First-principles data

When Mg3GaAs in Pm-3m is calculated with PBEsol, the ρ is 2.941 g cm⁻³, the average nearest-neighbor distance is 2.691 Å, the lattice parameter a is 4.971 Å and the average As-site bond length (6 nearest neighbors) is 2.485 Å.
When CdS5 in Pmn21 is calculated with PBE+D3(BJ), the ρ is 2.720 g cm⁻³, the average nearest-neighbor distance is 2.147 Å, the lattice parameter a is 7.171 Å, the unit-cell parameter b is 6.838 Å, the lattice constant c is 6.791 Å and the mean first-shell distance at the S site is 2.102 Å.
When Cd2ZnS2Se in P3m1 is calculated with PBE, the ρ is 4.787 g cm⁻³, the average nearest-neighbor distance is 2.480 Å, the lattice parameter a is 4.121 Å, the lattice constant c is 10.22 Å and the average Zn-site bond length (4 nearest neighbors) is 2.440 Å.
When Rb2Ni3S4 in Fmmm is calculated with PBEsol, the ρ is 4.062 g cm⁻³, the average nearest-neighbor distance is 2.445 Å, the lattice parameter a is 5.811 Å, the unit-cell parameter b is 9.864 Å, the lattice constant c is 13.56 Å and the average Ni-site bond length (4 nearest neighbors) is 2.187 Å. As measured, Rb2Ni3S4 (Fmmm) has a = 5.862, b = 9.937, c = 13.758 Å (on the paper's own axes).
When B2 RuTa in Pm-3m is calculated with PBE, the ρ is 14.64 g cm⁻³, the average nearest-neighbor distance is 2.749 Å, the lattice parameter a is 3.174 Å and the average Ta-site bond length (8 nearest neighbors) is 2.749 Å. In experiments on it, a = 3.187 Å (diffraction). In experiments on RuTa (L1_0, P4/mmm), the density is 14.83 g/cm³.
We ran PBE on PtAgSnSb in Pmn21 and found that its ρ is 10.40 g cm⁻³, its average nearest-neighbor distance is 2.775 Å, its lattice parameter a is 3.537 Å, its unit-cell parameter b is 8.730 Å, its lattice constant c is 5.618 Å and its average Pt-site bond length (10 nearest neighbors) is 2.989 Å.
When NbAsO5 in Cc is calculated with PBE, the ρ is 4.660 g cm⁻³, the average nearest-neighbor distance is 1.813 Å, the lattice parameter a is 12.64 Å, the unit-cell parameter b is 5.364 Å, the lattice constant c is 5.443 Å and the conventional unit cell angle β is 106.8 °.
When lithium metatantalate in R3c (at 12 gigapascals) is calculated with PBEsol, the ρ is 8.049 g cm⁻³, the average nearest-neighbor distance is 1.910 Å and the average Ta-site bond length (6 nearest neighbors) is 1.968 Å. In experiments on LiTaO3 (3m, R3c) at ambient pressure, the density is 7.45 g/cm³ (single crystal).
We ran PBEsol on ε-cobalt monosilicide (uniaxial strain ε = -3% along [110]) and found that its ρ is 6.951 g cm⁻³, its average nearest-neighbor distance is 2.274 Å, its distance from silicon to the closest atom in its first coordination shell is 2.264 Å and its longest Si bond length in the first coordination shell is 2.733 Å. In experiments on unstrained CoSi (P213), the density is 6.56 g/cm³ (300 K).
When InGaN2 in R3m is calculated with PBEsol, the ρ is 6.582 g cm⁻³, the average nearest-neighbor distance is 1.992 Å, the lattice parameter a is 3.351 Å, the lattice constant c is 16.55 Å and the average N-site bond length (4 nearest neighbors) is 2.060 Å.
When Pb2HfTiO6 in Amm2 is calculated with PBE, the ρ is 8.793 g cm⁻³, the average nearest-neighbor distance is 2.046 Å, the lattice parameter a is 4.045 Å and the lattice constant c is 8.553 Å.
We ran LDA on Zn2TiMnO6 in P4/mmm (remark: not the ground state) and found that its ρ is 5.405 g cm⁻³, its average nearest-neighbor distance is 1.966 Å, its lattice parameter a is 3.711 Å, its lattice constant c is 7.353 Å and its average Zn-site bond length (12 nearest neighbors) is 2.617 Å.
We ran PBEsol on barium diselenide in I4/mmm and found that its ρ is 5.136 g cm⁻³, its average nearest-neighbor distance is 2.708 Å, its lattice parameter a is 4.368 Å, its lattice constant c is 10.01 Å and its mean first-shell distance at the Se site is 2.405 Å. In experiments on BaSe2 (ThC2 type, C2/c), the density is 4.94 g/cm³ (X-ray diffraction).
We ran PBE on WP in P-6m2 and found that its ρ is 12.17 g cm⁻³, its average nearest-neighbor distance is 2.468 Å, its lattice parameter a is 3.246 Å, its lattice constant c is 3.212 Å and its average P-site bond length (6 nearest neighbors) is 2.468 Å. In experiments on WP (MnP-type, Pnma), the density is 12.3 g/cm³.
When RhCoAl2 in Fm-3m is calculated with PBEsol, the ρ is 7.242 g cm⁻³, the average nearest-neighbor distance is 2.524 Å, the lattice parameter a is 5.828 Å and the average Rh-site bond length (8 nearest neighbors) is 2.524 Å.
We ran PBEsol on ScGa2B3N6 in Cm and found that its ρ is 4.695 g cm⁻³, its average nearest-neighbor distance is 1.664 Å, its lattice parameter a is 10.64 Å, its unit-cell parameter b is 2.909 Å, its lattice constant c is 7.123 Å and its conventional unit cell angle β is 105.1 °.